DFT results

crystal & symmetry & system & measured & functional & remark & bulk modulus [GPa] \\
\hline
LaAuCu2 & Amm2 & - & - & SevenNet-l3i5 (machine-learned potential) & - & 84 \\
Ta$_{3}$W$_{2}$ & I4/mmm, tetragonal & - & Ta0.6W0.4 (alloy, Im-3m): bulk modulus 237.9 GPa (298 K, ultrasonic pulse superposition) & HSE06 & - & 242 \\
ordered Mg$_{0.25}$Zn$_{0.75}$Po & P-43m, cubic & - & - & HISS & - & 41 \\
Na2CdGeS4 & I-42m & - & - & PBEsol & - & 40 \\
Al$_{5}$GaN$_{5}$As & P1, triclinic & - & - & PET-OMAD-S+D3(BJ) (machine-learned potential) & - & 166 \\
HfTi2Si3 & C2/c & - & - & PET-OMat-S (machine-learned potential) & - & 148 \\
Ba$_{6}$SnO$_{8}$ & Fm-3m, cubic & - & - & SevenNet-l3i5 (machine-learned potential) & - & 69 \\
Fe$_{4}$CoPd$_{2}$Ni & I4/mmm, tetragonal & - & - & EAM (force field) & - & 153 \\
RuRhCo$_{2}$Al$_{4}$ & I4/mmm, tetragonal & - & - & HSE12s & - & 214 \\
Zn3Cd5Se4Te4 & Cm & - & - & PET-OMat-S (machine-learned potential) & - & 41 \\
NbTaW$_{4}$CN$_{5}$ & Pm, monoclinic & - & - & MACE-MPA-0 (machine-learned potential) & - & 375 \\
Ga2SSeTe & Cm & - & - & r2SCAN & - & 31 \\
PuMg$_{2}$ & Fd-3m, cubic & - & - & r2SCAN & doubtful & 36 \\
Al$_{2}$SnSe & I-42d, tetragonal & - & - & r2SCAN & - & 53 \\
In$_{2}$Al$_{4}$As$_{3}$Sb$_{3}$ & P3m1, trigonal & - & - & PBEsol & - & 56 \\
Hf$_{3}$GeO$_{8}$ & I-42m, tetragonal & in the Hf$_{3}$SiO$_{8}$ lattice & - & SevenNet-l3i5+D3(BJ) (machine-learned potential) & - & 237 \\